Simulation summary

Within r2SCAN+D3(BJ), C7H8Se [P21] is found to have a cell length a of 5.521 Å, a cell parameter along the b axis of 4.814 Å, a unit-cell parameter c of 12.87 Å, a theoretical density of 1.677 g/cc, a mean NN distance of 1.153 Å and a β angle of the conventional unit cell of 97.82 degrees. Within DFT (PBEsol), Co4Pd4PtNi4 [I4/m] is found to have a cell length a of 9.330 Å, a unit-cell parameter c of 3.647 Å, a theoretical density of 11.42 g/cc and a mean NN distance of 2.481 Å. Within DFT (r2SCAN), ordered In$_{0.8}$Ga$_{0.2}$As$_{0.6}$Sb$_{0.4}$ [Imm2, orthorhombic] (+2.25% biaxial strain in the (010) plane) is found to have a cell length a of 4.063 Å, a cell parameter along the b axis of 5.764 Å, a unit-cell parameter c of 21.45 Å, a theoretical density of 6.593 g/cc, a mean NN distance of 2.816 Å and a smallest first-neighbour distance of arsenic of 2.676 Å. 36H-CSi (-1.5% biaxial strain in the (0001) plane) was studied in hybrid DFT (HSE06), where its cell length a equals 3.028 Å, its unit-cell parameter c equals 90.75 Å, its theoretical density equals 3.327 g/cc, its mean NN distance equals 1.861 Å, its smallest first-neighbour distance of silicon equals 1.860 Å and its maximum distance from Si to its first-shell neighbors equals 1.886 Å. Experiment gives unstrained CSi (P3m1) a = 3.078, c = 90.65 Å (diffraction). Experiment gives unstrained CSi (phase not stated, 6-layer polytype) a density of 3.22 g/cm³ (ceramic, hot-pressed armor grade CSi-N, mixed 6H, 15R, 3C polytypes). ordered Na$_{0.5}$Li$_{0.5}$BaNb$_2$O$_6$ [I4/mmm, tetragonal] (at 9 GPa) was studied in DFT (r2SCAN), where its cell length a equals 7.893 Å, its unit-cell parameter c equals 7.892 Å, its theoretical density equals 5.863 g/cc, its mean NN distance equals 2.110 Å and its relative change in volume ΔV/V$_0$ equals -5.447 %. Within DFT (r2SCAN), Al$_2$Co$_2$CuHfIr$_2$ [P$\bar{4}$m2, tetragonal] is found to have a cell length a of 4.219 Å, a unit-cell parameter c of 6.005 Å, a theoretical density of 12.40 g/cc, a mean NN distance of 2.567 Å, a smallest first-neighbour distance of iridium of 2.555 Å and a maximum distance from Ir to its first-shell neighbors of 3.140 Å. OI-HfO$_2$ (+2% uniaxial strain along [100]) was studied in DFT (r2SCAN), where its cell length a equals 5.141 Å, its cell parameter along the b axis equals 9.916 Å, its unit-cell parameter c equals 5.186 Å, its theoretical density equals 10.58 g/cc, its mean NN distance equals 2.072 Å and its smallest first-neighbour distance of hafnium equals 2.035 Å. When HfO2 (Pbca) is measured, a = 5.06, b = 10.017, c = 5.228 Å (diffraction, on the paper's own axes). When unstrained HfO2 (phase not stated) is measured, the density is 10.108 g/cm³ (X-ray diffraction). Eu$_3$Hf$_2$S$_7$ [Cccm, orthorhombic] was studied in PBE+U, where its cell length a equals 7.069 Å, its cell parameter along the b axis equals 24.61 Å and its unit-cell parameter c equals 6.959 Å. In3AlN3As [Pm] (+1.2% biaxial strain in the (100) plane) was studied in DFT (r2SCAN), where its cell length a equals 5.829 Å, its cell parameter along the b axis equals 3.713 Å, its unit-cell parameter c equals 6.355 Å, its theoretical density equals 5.898 g/cc, its mean NN distance equals 2.103 Å and its smallest first-neighbour distance of arsenic equals 2.396 Å. Within DFT (r2SCAN), Cd$_7$Se$_3$Te$_4$ [R3m, rhombohedral] is found to have a cell length a of 4.512 Å, a unit-cell parameter c of 77.29 Å, a theoretical density of 5.608 g/cc, a mean NN distance of 2.730 Å, a smallest first-neighbour distance of tellurium of 2.804 Å and a maximum distance from Te to its first-shell neighbors of 2.838 Å. AuClI$_2$K$_4$ [P$\bar{1}$, triclinic] was studied in hybrid DFT (HSE06), where its cell length a equals 9.737 Å, its cell parameter along the b axis equals 9.757 Å, its unit-cell parameter c equals 9.773 Å, its theoretical density equals 3.249 g/cc and its mean NN distance equals 3.383 Å. CrPd3 [I4/mmm] (-1.6% biaxial strain in the (001) plane) was studied in DFT (PBEsol), where its cell length a equals 3.783 Å, its unit-cell parameter c equals 15.56 Å, its theoretical density equals 11.07 g/cc, its mean NN distance equals 2.675 Å, its smallest first-neighbour distance of palladium equals 2.675 Å and its maximum distance from Pd to its first-shell neighbors equals 2.726 Å. Within DFT (r2SCAN), S$_2$Sn [Fd$\bar{3}$m, cubic] is found to have a cell length a of 10.43 Å, a theoretical density of 4.281 g/cc and a mean NN distance of 2.577 Å. As measured, S2Sn (P-3m1) has a density of 4.49 g/cm³. La$_3$MgN [Pmmm, orthorhombic] was studied in DFT (r2SCAN), where its cell length a equals 3.705 Å, its cell parameter along the b axis equals 5.171 Å, its unit-cell parameter c equals 7.348 Å, its theoretical density equals 5.366 g/cc, its mean NN distance equals 2.788 Å and its smallest first-neighbour distance of nitrogen equals 2.559 Å. CoGdPbSi$_2$ [Aem2, orthorhombic] (at 10 GPa) was studied in DFT (PBEsol), where its cell length a equals 6.064 Å, its cell parameter along the b axis equals 5.944 Å, its unit-cell parameter c equals 9.453 Å, its theoretical density equals 9.349 g/cc, its mean NN distance equals 2.353 Å and its smallest first-neighbour distance of gadolinium equals 2.843 Å. Within DFT (r2SCAN), SnGeSi7C3 [Cm] (-3% biaxial strain in the (001) plane) is found to have a cell length a of 13.08 Å, a cell parameter along the b axis of 3.337 Å, a unit-cell parameter c of 8.551 Å, a theoretical density of 3.884 g/cc, a mean NN distance of 2.023 Å and a smallest first-neighbour distance of carbon of 1.849 Å. β-acetonitrile (C2H3N) [Cmc21] (+3% uniaxial strain along [010]) was studied in HSE06+D3 (remark: doubtful: two programs disagree under rVV10), where its cell length a equals 5.942 Å. In experiments on C2H3N (Cmc21), a = 6.187, b = 5.282, c = 7.887 Å (206 K, diffraction, on the paper's own axes). AlAs$_3$Ga$_4$N$_2$ [R3m, rhombohedral] (+1% biaxial strain in the (0001) plane) was studied in DFT (r2SCAN), where its cell length a equals 3.708 Å, its unit-cell parameter c equals 45.31 Å, its theoretical density equals 5.157 g/cc, its mean NN distance equals 2.176 Å, its smallest first-neighbour distance of nitrogen equals 1.950 Å and its maximum distance from N to its first-shell neighbors equals 2.203 Å. CoInMn$_2$N [P4/mmm, tetragonal] (-2% biaxial strain in the (001) plane) was studied in DFT (PBEsol), where its cell length a equals 3.708 Å, its unit-cell parameter c equals 3.986 Å, its theoretical density equals 9.019 g/cc, its mean NN distance equals 2.035 Å, its smallest first-neighbour distance of manganese equals 1.854 Å and its maximum distance from Mn to its first-shell neighbors equals 1.854 Å. Within DFT (r2SCAN), CuSn$_2$Te$_3$ [Immm, orthorhombic] is found to have a cell length a of 4.225 Å, a cell parameter along the b axis of 6.177 Å, a unit-cell parameter c of 12.74 Å, a theoretical density of 6.832 g/cc, a mean NN distance of 2.935 Å and a smallest first-neighbour distance of tin of 3.061 Å. Ag$_2$Li$_7$Mg$_5$Ni$_4$ [Cm, monoclinic] (-0.5% biaxial strain in the (001) plane) was studied in DFT (r2SCAN), where its cell length a equals 17.76 Å, its cell parameter along the b axis equals 4.388 Å, its unit-cell parameter c equals 7.521 Å, its theoretical density equals 3.830 g/cc, its mean NN distance equals 2.603 Å and its smallest first-neighbour distance of nickel equals 2.566 Å. Ca$_2$CoNi$_3$ [C2/m, monoclinic] (+3.6% uniaxial strain along [010]) was studied in DFT (PBEsol), where its cell length a equals 8.470 Å, its cell parameter along the b axis equals 5.216 Å, its unit-cell parameter c equals 4.910 Å, its theoretical density equals 5.848 g/cc, its mean NN distance equals 2.599 Å and its smallest first-neighbour distance of cobalt equals 2.455 Å. Bi$_2$KNbO$_6$ [C2/m, monoclinic] was studied in DFT (PBEsol), where its cell length a equals 12.58 Å, its cell parameter along the b axis equals 5.652 Å, its unit-cell parameter c equals 9.030 Å, its theoretical density equals 6.994 g/cc, its mean NN distance equals 2.099 Å and its β angle of the conventional unit cell equals 107.2 degrees. Ti$_2$V$_6$Zr [C2/m, monoclinic] was studied in DFT (PBEsol), where its cell length a equals 9.342 Å, its cell parameter along the b axis equals 4.360 Å, its unit-cell parameter c equals 6.708 Å, its theoretical density equals 6.208 g/cc, its mean NN distance equals 2.528 Å and its β angle of the conventional unit cell equals 105.3 degrees.